Calculated properties

K2MgTa2O7 (space group R-3m, no. 166) | DFT-HSE06 | calculated electronic band gap 5.06 eV
KSr2Cu (space group P-3m1, no. 164) | DFT-PBEsol | calculated electronic band gap 0.00 eV
Ca3PbSe4 (space group I4/mmm) | an optimally tuned hybrid with spin-orbit coupling | calculated electronic band gap 1.33 eV
InTe (space group P63/mmc, no. 194) | DFT (LDA) | calculated electronic band gap 0.14 eV; vs experiment: InTe (P63/mmc): band gap = 2.1 eV (film, 1 layer, scanning tunnelling spectroscopy)
Cs3Bi2Cl9 (space group P-3m1) | DFT-HSE06 | calculated electronic band gap 3.84 eV; vs experiment: Cs3Bi2Cl9 (Pnma): optical gap = 3.02 eV (UV-vis absorption)
Na3HO (space group R-3m) | DFT-HSE06 | calculated electronic band gap 3.88 eV
CaCuSbH (space group P4/nmm, no. 129) | r²SCAN+rVV10 | calculated electronic band gap 0.00 eV
AlSbO3 (space group R-3, no. 148) | DFT-HSE06 | calculated electronic band gap 3.83 eV
MgPtIn2 (space group Fm-3m, no. 225) | DFT-r2SCAN | calculated electronic band gap 0.00 eV
Li6NI3 (space group R-3) | HSE06+D3 | calculated electronic band gap 3.96 eV
Ta2Nb (space group Cmme) | DFT-r2SCAN | calculated electronic band gap 0.00 eV
Na2PtTe2 (space group Cmc21, no. 36) | DFT-HSE06 | calculated electronic band gap 1.43 eV
SbF3 (space group Ama2) | DFT-HSE06 | calculated electronic band gap 5.82 eV; vs experiment: optical gap = 4.3 eV (UV-vis-NIR absorption edge)
NaI·2H2O (space group P-1) | DFT-HSE06 | calculated electronic band gap 4.94 eV
NaLiAgSn (space group F-43m, no. 216) | DFT-r2SCAN | calculated electronic band gap 0.00 eV
SrAs2O6 (space group P-31m, no. 162) | DFT-HSE06 | calculated electronic band gap 5.67 eV
Nb2VN3 (space group P-6m2) | DFT-r2SCAN | calculated electronic band gap 0.00 eV
NbOI2 (space group C2, no. 5) | rev-vdW-DF2 | calculated electronic band gap 0.68 eV; vs experiment: NbOI2 (C2): optical gap = 1.74 eV (nanostructure, 100 nm, optical absorption)
ordered K0.5Na0.5TaO3 (space group R3m, no. 160) | DFT-HSE06 | calculated electronic band gap 3.75 eV
Cu2GeS4 (space group P-3m1, no. 164) | DFT-PBEsol | calculated electronic band gap 0.00 eV
HfSe2 (space group R-3m) | DFT-HSE06 | calculated electronic band gap 1.10 eV; vs experiment: HfSe2 (1T): band gap = 1.1 eV (indirect)
Cs2CeBr6 (space group Fm-3m) | DFT-HSE06 | calculated electronic band gap 2.61 eV
PdMo2O7 (space group C2, no. 5) | DFT-HSE06 | calculated electronic band gap 3.20 eV
LiPb3BiO5 (space group Cm) | DFT-HSE06 | calculated electronic band gap 2.86 eV